* tetragonal CuZrP2 [P4/nmm], at 6 gigapascals: DFT-LDA atomic volume 13.8 Å3/atom
* B20 PtAl, uniaxial strain ε = +1% along [110]: GGA-PBEsol atomic volume 14.5 Å3/atom
* orthorhombic Cs4Cu2PSb [Amm2]: HSE atomic volume 36.1 Å3/atom
* trigonal Cu4Al3Sn3 [P3m1]: GGA-PBEsol atomic volume 17.6 Å3/atom
* triclinic C16H16N2O4 [P-1]: rVV10 atomic volume 9.0 Å3/atom; vs measured: volume = 9.31 Å³/atom (296 K, diffraction)
* Hf3Ru4Al [R-3m]: PET-OMat-S (machine-learned potential) atomic volume 16.2 Å3/atom
* Sr2Ge3Se8 [C2/m], at 2 GPa: PET-OMAD-S (machine-learned potential) atomic volume 25.1 Å3/atom
* rhombohedral Si9C7 [R3m]: BEEF-vdW atomic volume 11.5 Å3/atom
* rhombohedral Sr3Sn2GeF18 [R32]: PET-MAD-S 1.6 (machine-learned potential) atomic volume 16.2 Å3/atom
* orthorhombic Cu2ZnI4 [Fmm2]: r²SCAN atomic volume 31.3 Å3/atom
* CaCoRuGe2 [I-4m2], +2.4% uniaxial strain along [001]: r²SCAN atomic volume 17.3 Å3/atom
* rhombohedral KInBr3 [R-3]: SevenNet-l3i5 (machine-learned potential) atomic volume 37.6 Å3/atom
* hexagonal Nb3InO9 [P6mm]: r²SCAN atomic volume 14.5 Å3/atom
* tetragonal silicon dioxide (SiO2) [I4_1/amd]: non-SCC DFTB (tight binding) atomic volume 19.0 Å3/atom; vs measured: SiO2 (P3221): volume = 12.54 Å³/atom (diffraction)
* tetragonal WCu2Zn [P4/mmm]: PET-OMat-S (machine-learned potential) atomic volume 13.4 Å3/atom
* NaMnAs [P4/nmm], at 4.5 GPa: PET-OMat-S (machine-learned potential) atomic volume 16.9 Å3/atom
* hexagonal YHCl2 [P6_3/mmc]: rVV10 atomic volume 19.7 Å3/atom
* tetragonal HfNbCoSi2 [I-4m2]: DFT-LDA atomic volume 14.9 Å3/atom
* tetragonal V5CoSi2 [P-4m2]: r²SCAN atomic volume 12.3 Å3/atom
* cubic NaAc2RuSe6 [Fm-3m]: r²SCAN (remark: not the ground state) atomic volume 25.7 Å3/atom
* trigonal Ti2TaV3C4 [P-3m1], at 8 gigapascals: r2SCAN+rVV10 atomic volume 11.1 Å3/atom
* orthorhombic Al7Ni5 [Pmm2]: SevenNet-l3i5 (machine-learned potential) atomic volume 13.2 Å3/atom
* rhombohedral Lu6TaO12 [R-3], (0001)-plane biaxial strain: -1%: PET-OMat-S (machine-learned potential) atomic volume 12.7 Å3/atom
* cubic WAg [Pm-3m]: EAM (force field) atomic volume 16.5 Å3/atom
* rhombohedral La2Rh3Zn [R-3m]: vdW-DF3-opt1 atomic volume 18.6 Å3/atom
* tetragonal ZrNiAuSi2 [I-4m2]: AM05 atomic volume 15.1 Å3/atom
* HfV2WO10 [P4], at 10 GPa: HSE atomic volume 11.7 Å3/atom
* monoclinic Cu2HgSnSSe3 [Cm], uniaxial strain ε = -0.5% along [001]: r²SCAN atomic volume 23.8 Å3/atom
* tetragonal LaYTa2O8 [I-4]: GGA-PBEsol atomic volume 12.9 Å3/atom
* hexagonal TiRuAs [P-62m]: OFR2 atomic volume 14.8 Å3/atom
* monoclinic Bi4STe5 [Cm]: GFN1-xTB (tight binding) atomic volume 28.8 Å3/atom
* trigonal Ir2CoPtSi2 [P3m1]: GGA-PBEsol atomic volume 13.1 Å3/atom